Computed values

| crystal | space group | case | theory | V/N [A^3/atom] | experiment |
|---|---|---|---|---|---|
| Zr4N3 | Cmmm | - | r2SCAN-L | 14 | - |
| V$_5$CoSi$_2$ | P$\bar{4}$m2 | - | optB86b-vdW | 12 | - |
| β-acetonitrile (C2H3N) | Cmc21 | +3% uniaxial strain along [010] | r2SCAN+D3(BJ) | 10 | unstrained C2H3N (Cmc21): volume 10.74 Å³/atom (206 K, diffraction) |
| Nb4Zn3 | P6/mmm | - | LDA | 15 | - |
| CoCu$_3$Al$_2$ | P4mm | - | PBEsol | 12 | - |
| CuNiO$_2$ | I4$_1$22 | under biaxial strain of +3% in the (100) plane | PBEsol | 10 | - |
| GdInS$_2$ | R$\bar{3}$m | - | PBEsol | 25 | - |
| Au2CdSnS4 | Pmn21 | - | PET-OMat-S (machine-learned potential) | 26 | - |
| CrCoPt$_2$ | P4/mmm | under biaxial strain of +1.5% in the (001) plane | MACE-MPA-0 (machine-learned potential) | 14 | unstrained CrCoPt2 (P4/mmm): volume 13.66 Å³/atom (diffraction) |
| Cd$_3$ZnS$_3$Te | P3m1 | external pressure of 4 GPa | r²SCAN | 25 | - |
| Mg$_3$RuPd$_2$Pb$_3$ | P$\bar{6}$2m | - | r²SCAN | 20 | - |
| Y$_3$Rh$_2$Pt | P4/mmm | - | r2SCAN+SOC | 20 | - |